Within PBE, HfZrO<sub>4</sub> (I4<sub>1</sub>/a, no. 88) is found to have a theoretical lowest direct band-gap energy E<sub>dir</sub> of 4.389 eV. La<sub>2</sub>BiInO<sub>6</sub> (P-6m2, no. 187) was studied in HSE06@PBE, where its theoretical lowest direct band-gap energy E<sub>dir</sub> equals 3.726 eV. Experimentally, Li2CO3 (C2/c) has an optical gap of 7.5 eV (roughly, between 7.1 and 7.6 eV by the onset's assumed shape, at 295 K, by reflection electron energy loss spectroscopy). Within HSE06@PBE, Li<sub>2</sub>CO<sub>3</sub> (C2/m, no. 12) is found to have a theoretical lowest direct band-gap energy E<sub>dir</sub> of 6.641 eV. When unstrained MgO (Fm-3m) is measured, the band gap is 8.0 eV (probably optical gap). MgO ((001) biaxial strain, ε = -0.8%) was studied in r2SCAN, where its theoretical lowest direct band-gap energy E<sub>dir</sub> equals 5.373 eV. Experimentally, unstrained ZrTiO4 (alloy, Pbcn) has a band gap of 3.65 eV (diffuse reflectance at room temperature). ZrTiO<sub>4</sub> (I-4m2, no. 119) (-1.2% [110] uniaxial strain) was studied in r2SCAN+rVV10, where its theoretical lowest direct band-gap energy E<sub>dir</sub> equals 2.924 eV. A two-dimensional structure of SnPbTe<sub>2</sub> was studied in HSEsol, where its theoretical lowest direct band-gap energy E<sub>dir</sub> equals 1.152 eV. InGaS<sub>2</sub> (R3m, no. 160) (keeping the InGaSe<sub>2</sub> lattice) was studied in LDA, where its theoretical lowest direct band-gap energy E<sub>dir</sub> equals 0.384 eV. Within GW (G0W0@PBE), marcasite-type FeSe<sub>2</sub> is found to have a theoretical lowest direct band-gap energy E<sub>dir</sub> of 0.828 eV. Within HSE06, Mg<sub>3</sub>CdO<sub>4</sub> (P2/m, no. 10) (keeping the Mg<sub>3</sub>ZnO<sub>4</sub> lattice) is found to have a theoretical lowest direct band-gap energy E<sub>dir</sub> of 3.826 eV. When SiO2 (P42/mnm) is measured, the optical gap is 8.75 eV (single crystal, 290 K, optical absorption threshold). SiO<sub>2</sub> (P6<sub>2</sub>22, no. 180) was studied in PBE, where its theoretical lowest direct band-gap energy E<sub>dir</sub> equals 5.839 eV. As measured, GeO2 (P42/mnm) has a band gap of 4.68 eV (rutile). Within HSE06, rutile GeO2 (P42/mnm) is found to have a theoretical lowest direct band-gap energy E<sub>dir</sub> of 3.157 eV. Within PBEsol, SnHfSiO<sub>6</sub> (P2, no. 3) ((001) biaxial strain, ε = +2%) is found to have a theoretical lowest direct band-gap energy E<sub>dir</sub> of 3.209 eV. HfZrTi<sub>2</sub>O<sub>8</sub> (Cm, no. 8) (+3.38% shear, axes [010] and [100]) was studied in GLLB-SC, where its theoretical lowest direct band-gap energy E<sub>dir</sub> equals 5.249 eV. Within HSE06@PBE, Sr<sub>2</sub>SnZrO<sub>6</sub> (Amm2, no. 38) (pressure: 4 GPa) is found to have a theoretical lowest direct band-gap energy E<sub>dir</sub> of 4.688 eV. CdZnS<sub>2</sub> (P-4m2, no. 115) (-4.5% uniaxial deformation along [100], cell otherwise fixed) was studied in GW (G0W0@PBE), where its theoretical lowest direct band-gap energy E<sub>dir</sub> equals 2.196 eV. RbLiTa<sub>2</sub>O<sub>6</sub> (Fm-3m, no. 225) (keeping the CsLiTa<sub>2</sub>O<sub>6</sub> lattice) was studied in PBEsol, where its theoretical lowest direct band-gap energy E<sub>dir</sub> equals 2.062 eV.